DFT results

crystal, symmetry, case, theory, remark, result, experiment
Cd2Hg2ZnS5, I-4m2, -, HSE06, -, calculated minimum direct band gap 1.481 eV, -
In3AlAs2Sb2, Pmm2, "[010] axis strained by +3%, remaining dimensions unchanged", PET-OMAD-S (machine-learned potential), without LO-TO splitting, maximum zone-center phonon frequency (no LO-TO splitting) 307 1/cm, -
intermetallic FeCo2Sn4, I4/mmm, -, PBEsol, -, formation energy 0.11 eV/atom, -
Sn2PtSSe5, P3m1, at 6 GPa, r²SCAN+rVV10, -, average volume per atom 21.2 Å3/atom, -
Mg2Sn3S3Se2, R-3m, -, PET-MAD-S 1.6 (machine-learned potential), -, GH 31.61 GPa; modulus of elasticity (Hill average) 80.67 GPa; C11 93.96 GPa; C12 37.51 GPa; C13 44.51 GPa; C33 100.4 GPa, -
rock-salt CsF, Fm-3m, (001) plane strained biaxially by +2.25%, PBEsol, without LO-TO splitting, maximum zone-center phonon frequency (no LO-TO splitting) 130 1/cm, "CsF (Fm-3m): highest zone-centre phonon = 127 cm⁻¹ (film, far-infrared transmission)"
Na2SrGeCl6, R3, -, r2SCAN, -, average volume per atom 27.0 Å3/atom, -
strontium zinc oxide SrZnO2, R-3m, (0001) plane strained biaxially by +2.4%, PBEsol+D3(BJ), -, calculated energy gap 2.31 eV, "SrZnO2 (Pnma): band gap = 3.95 eV (nanostructure, optical absorption edge)"